Simulation summary

[rMS-RPBEl] MgMnCoPt (space group F-43m, cubic): V/N = 14.1 Å³ per atom
[optPBE-vdW] Hf5Ir4Pd (space group P4/mmm): V/N = 17.8 Å³ per atom
[r²SCAN] RbSbV2O6 (space group I-42m, tetragonal), pressurized to 6 GPa: V/N = 11.1 Å³ per atom
[r²SCAN] LaY2Co4Ga2 (space group C2/m, monoclinic): D(E) averaged from about 0.2 eV below to about 0.2 eV above EF = 0.664 states/eV per atom, spin polarisation in the vicinity of the Fermi level = -21.78 %, maximum spin magnetic moment on a single atom = 1.512 μ_B
[SevenNet-0 (machine-learned potential)] VSn3S5Se3 (space group Cm, monoclinic): bulk modulus B = 30 GPa
[r²SCAN] Rb2NbCl6 (space group Fm-3m, cubic): Poisson's ratio (Hill) = 0.279, polycrystalline longitudinal sound velocity = 2.896 km s⁻¹, transverse wave speed cT in a polycrystalline solid = 1.604 km s⁻¹, Debye temperature (elastic) = 174.9 K
[rev-vdW-DF2] Sn2PtS3Se3 (space group P3m1): formation energy per atom = -0.41 eV atom⁻¹
[PBEsol] MoCuO4 (space group Cmmm, orthorhombic) (remark: doubtful): V/N = 11.1 Å³ per atom [observed: MoCuO4 (P-1): volume 11.13 Å³/atom (diffraction)]
[r²SCAN] Pd3InSn2 (space group P6/mmm, hexagonal), P6/mmm-type order, 30% pairs of dissimilar atoms: calculated density = 9.159 g/cm³, average nearest-neighbor distance = 2.761 Å, unit cell dimension a = 5.646 Å, unit cell dimension c = 8.821 Å
[evGW0@r2SCAN] B1 YN: calculated minimum direct band gap = 1.361 eV [observed: smallest direct gap 1.45 eV (powder, optical absorption edge)]
[PET-MAD-S 1.6+D3(BJ) (machine-learned potential)] α-HgS, shear strain of +4.5% between the [1-100] and [11-20] directions: energy relative to the unstrained structure = 2.199 meV/atom, stress in shear = 0.668 GPa
[r²SCAN] Pb2Ta2O7 (space group Fd-3m, cubic), lattice fixed to that of Ca2Ta2O7: calculated VBM–CBM gap = 1.64 eV
[r2SCAN+rVV10] MgHfPtZn (space group P42/mmc, tetragonal), +1.2% (001) biaxial strain: D(E) averaged from about 0.2 eV below to about 0.2 eV above EF = 0.427 states/eV per atom, energy relative to the unstrained structure = 1.919 meV/atom, mean in-plane stress σ∥ (positive = tensile) = 1.214 GPa
[r2SCAN+D3(BJ)] ZrSn2PtSe8 (space group P2/m, monoclinic): electron effective mass m* = 0.48 m₀
[r2SCAN+rVV10] NiTa2Se6 (space group C2/m), at 0.5 GPa: d_max from Ni to its first coordination shell = 2.325 Å, relative change in volume ΔV/V0 = -1.435 %
[PBEsol] Sc3WHf3N8 (space group R-3m, rhombohedral): calculated density = 9.186 g/cm³, average nearest-neighbor distance = 2.155 Å, unit cell dimension a = 6.263 Å, unit cell dimension c = 15.42 Å, W-site bond length averaged over the 6 nearest neighbours = 2.087 Å